GaZrTaO6 (P42nm, tetragonal), under 7.5 GPa pressure | PBE | reciprocal of the direction-averaged inverse hole effective mass: 1.901 m0
In2GaAlN4 (Pm, monoclinic), ε_[010] = -1%, uniaxial | GLLB-SC | reciprocal of the direction-averaged inverse hole effective mass: 0.446 m0
Sn4S5Se3 (Cm, monoclinic), Cm atomic arrangement with 33% mixed pairs | LDA (remark: doubtful) | reciprocal of the direction-averaged inverse hole effective mass: 0.702 m0
BaSrZr2O6 (Cmcm), +1.6% biaxial strain in the (001) plane, other dimensions held | mBJ (remark: doubtful) | reciprocal of the direction-averaged inverse hole effective mass: 3.663 m0
Sn2SiGeS4Se4 (C2) | r2SCAN | reciprocal of the direction-averaged inverse hole effective mass: 0.857 m0
Ga2TeSe (P3m1, trigonal) | r2SCAN+rVV10 | reciprocal of the direction-averaged inverse hole effective mass: 0.177 m0
LaYGa2O6 (P-3m1) | PBE (remark: doubtful) | reciprocal of the direction-averaged inverse hole effective mass: 1.963 m0
Tl3BiSe3 (R3m) | r2SCAN | reciprocal of the direction-averaged inverse hole effective mass: 0.438 m0
Cd4S3Se (R3m, rhombohedral), (0001)-plane biaxial strain: +2% | PBE | reciprocal of the direction-averaged inverse hole effective mass: 0.312 m0 | E_strained − E_unstrained: 5.280 meV per atom | average in-plane stress (tensile positive): 1.722 GPa
Sr2HfSnO6 (I4/m, tetragonal) | r2SCAN (remark: doubtful) | reciprocal of the direction-averaged inverse hole effective mass: 1.940 m0
KAg2PS4 (I-42m), +1% biaxial strain in the (100) plane | PBEsol | reciprocal of the direction-averaged inverse hole effective mass: 0.589 m0 | E_strained − E_unstrained: 0.548 meV per atom | average in-plane stress (tensile positive): 0.436 GPa
NiPS3 (C2/m, monoclinic), (001)-plane biaxial strain: -1% | r2SCAN | reciprocal of the direction-averaged inverse hole effective mass: 0.996 m0 | maximum site-projected spin moment: 1.344 Bohr magnetons [experimental value: unstrained NiPS3 (monoclinic layered honeycomb, C2/m): ordered moment = 1.05 μB (for Ni, quoted from earlier experiment)]
Cd3In2GeO8 (Cm, monoclinic), ε_[100] = -1%, uniaxial | PBE | reciprocal of the direction-averaged inverse hole effective mass: 3.858 m0
MgLaScO4 (I4mm, tetragonal) | mBJ | reciprocal of the direction-averaged inverse hole effective mass: 2.916 m0
KLiNb2O6 (R3m), +1.6% biaxial strain in the (0001) plane | PBEsol (remark: doubtful) | reciprocal of the direction-averaged inverse hole effective mass: 2.111 m0
WMoO6 (P21/m, monoclinic), ε_[001] = -3%, uniaxial | PBE | reciprocal of the direction-averaged inverse hole effective mass: 1.738 m0
GaAl2PAs2 (Imm2, orthorhombic) | PBE | reciprocal of the direction-averaged inverse hole effective mass: 0.220 m0
AgAlMo2O8 (P2/c, monoclinic) | PBEsol | reciprocal of the direction-averaged inverse hole effective mass: 2.163 m0
Ba2TiSnO6 (Pmm2, orthorhombic) | PBEsol (remark: doubtful) | reciprocal of the direction-averaged inverse hole effective mass: 1.113 m0
Sc3InN4 (C2/m, monoclinic), (100)-plane biaxial strain: +1.6% | PBE | reciprocal of the direction-averaged inverse hole effective mass: 0.564 m0 | E_strained − E_unstrained: 7.762 meV per atom | average in-plane stress (tensile positive): 6.572 GPa
ZnV2O6 (C2), +1.5% uniaxial strain along [001] | PBE (remark: doubtful) | reciprocal of the direction-averaged inverse hole effective mass: 2.768 m0
Al4Se3S (P3m1, trigonal) | LDA | reciprocal of the direction-averaged inverse hole effective mass: 0.406 m0
alpha-quartz SiO2 (P3221, trigonal), uniaxial ε_[0001] = +3%, ε_⊥ = 0 | PBEsol (remark: doubtful) | reciprocal of the direction-averaged inverse hole effective mass: 3.434 m0
ZrSn4S10 (P-3m1, trigonal) | PBE+D3(BJ) | reciprocal of the direction-averaged inverse hole effective mass: 1.017 m0
α-AsS, +5.4% shear, axes [010] and [001] | rev-vdW-DF2 | reciprocal of the direction-averaged inverse hole effective mass: 1.203 m0 | E_strained − E_unstrained: 3.211 meV per atom | tangential stress: 0.774 GPa
Ga3AlPAs3 (R3m, rhombohedral), (0001)-plane biaxial strain: -1% | PBEsol | reciprocal of the direction-averaged inverse hole effective mass: 0.147 m0 | E_strained − E_unstrained: 2.453 meV per atom | average in-plane stress (tensile positive): -1.726 GPa
BaPbZr2O6 (Amm2) | BLYP | reciprocal of the direction-averaged inverse hole effective mass: 1.706 m0
KBiHf2O6 (Pmm2, orthorhombic), ε_[100] = +3%, uniaxial | PBE (remark: doubtful) | reciprocal of the direction-averaged inverse hole effective mass: 1.711 m0
SnWO5 (I4mm) | LDA (remark: doubtful) | reciprocal of the direction-averaged inverse hole effective mass: 1.495 m0
Li2HfWO6 (R3, rhombohedral), ε_[0001] = +3.6%, uniaxial | PBE | reciprocal of the direction-averaged inverse hole effective mass: 1.947 m0 | E_strained − E_unstrained: 8.543 meV per atom | uniaxial tensile stress (negative in compression): 7.252 GPa
KLaTi2O6 (Fm-3m, cubic) | PBEsol+U (remark: doubtful) | reciprocal of the direction-averaged inverse hole effective mass: 1.220 m0
ZnBeSeTe (P3m1) | WC | reciprocal of the direction-averaged inverse hole effective mass: 0.312 m0